KGdRu2O6 (space group P4/mmm, No. 123) was studied in GGA-PBEsol, where its average volume per atom equals 11.7 Å3/atom.
Sr3PtIn3Sn2 (space group P-62m, No. 189) (ε_[0001] = +1%, uniaxial) was studied in mBEEF, where its density of states within about 0.2 eV of the Fermi energy equals 0.368 states/eV per atom.
Within PBEsol+DMFT, Ta4MoIr3 (space group I4/mmm, No. 139) is found to have a largest long-lived d-shell local moment in the paramagnetic state of 0.032 Bohr magnetons, a largest unscreened (instantaneous) d-shell local moment of 1.652 Bohr magnetons and a quasiparticle mass renormalization of 1.005.
Within PET-OMat-S (machine-learned potential), Y3Zn4Al2 (space group C2/m, No. 12) is found to have an average volume per atom of 20.7 Å3/atom.
Within GGA-PBEsol, Nb2Se3 (space group P21/m, No. 11) is found to have a density of states within about 0.2 eV of the Fermi energy of 0.439 states/eV per atom.
Pb4SnSe3Te2 (space group I4mm, No. 107) ((001) biaxial strain, ε = +1%) was studied in PET-OMAD-S (machine-learned potential), where its average volume per atom equals 30.7 Å3/atom.
montroydite (HgO) (ε_[100] = -0.75%, uniaxial) was studied in r2SCAN+D3(BJ), where its average volume per atom equals 16.2 Å3/atom. Experiment gives unstrained HgO (Pnma) a volume of 16.07 Å³/atom (diffraction).
InBNP (space group C2/m, No. 12) was studied in r²SCAN, where its electron effective mass equals 0.50 m₀.
Within DFT-LDA, SrVF6 (space group R-3m, No. 166) (fixed BaVF6 cell) is found to have a net magnetization of 0.12 μB per atom.
Mg2Cu2BiSb (space group P-4m2, No. 115) was studied in GGA-PBEsol, where its frequency of the lowest Γ-point optical mode (negative values denote imaginary frequencies) equals 51.27 cm⁻¹.
SnTe2 (space group Fd-3m, No. 227) was studied in DFT-LDA, where its density of states within about 0.4 eV of the Fermi energy equals 0.655 states/eV per atom.
Pt4Co2PdNi (space group Amm2, No. 38) was studied in r²SCAN, where its density of states within about 0.2 eV of the Fermi energy equals 0.924 states/eV per atom, its spin polarization near the Fermi level equals -53.44 % and its largest local magnetic moment (spin contribution) equals 2.285 Bohr magnetons.
Within HSE, Y4HfRh5 (space group P4/mmm, No. 123) is found to have a density of states within about 0.2 eV of the Fermi energy of 0.283 states/eV per atom.
LiMnBi (space group P4/nmm) was studied in MACE-MPA-0 (machine-learned potential) (remark: not the ground state), where its frequency of the lowest Γ-point optical mode (negative values denote imaginary frequencies) equals 22.37 cm⁻¹.
Within MACE-MPA-0 (machine-learned potential), CoAu3 (space group I4/mmm, No. 139) (remark: not the ground state) is found to have a compression modulus of 145 GPa.
Within GGA-PBEsol, In4NPSb2 (space group R3m) (-3% biaxial strain in the (0001) plane) is found to have an average volume per atom of 26.0 Å3/atom.